Computed values

Within r²SCAN+rVV10, Ga3IrSeS2 (space group #8) is found to have a total (electronic + ionic) dielectric constant of 15.3.
Cu3PSe3S (space group #31) was studied in r²SCAN, where its total (electronic + ionic) dielectric constant equals 12.3.
Within r²SCAN, Ca3Be3W2O12 (space group #230) is found to have a total (electronic + ionic) dielectric constant of 17.7.
Within r²SCAN, kyawthuite (bismuth antimonate) (space group #15) is found to have a total (electronic + ionic) dielectric constant of 19.8. In the lab, BiSbO4 (C2/c) shows a static permittivity of 19.3 (powder, microwave dielectric measurement).
Within HSE, Sr4CaO(O2)4 (space group #139) is found to have a total (electronic + ionic) dielectric constant of 23.2.
Within r²SCAN+rVV10, Ra2SrCl6 (space group Immm) is found to have a total (electronic + ionic) dielectric constant of 6.9.
Rb2HgSnSe4 (space group #121) was studied in r²SCAN, where its total (electronic + ionic) dielectric constant equals 9.8.
Within r²SCAN, KTaW2O9 (space group #8) is found to have a total (electronic + ionic) dielectric constant of 68.0.
Within r²SCAN+rVV10, antiperovskite Sr3SbN is found to have a total (electronic + ionic) dielectric constant of 27.3.
LiCN2H (space group #146) was studied in r²SCAN, where its total (electronic + ionic) dielectric constant equals 5.4.
Within r²SCAN+rVV10, RbVCl6 (space group #148) is found to have a total (electronic + ionic) dielectric constant of 12.1.
Hf2N2Se (space group Immm) was studied in r²SCAN, where its total (electronic + ionic) dielectric constant equals 26.1.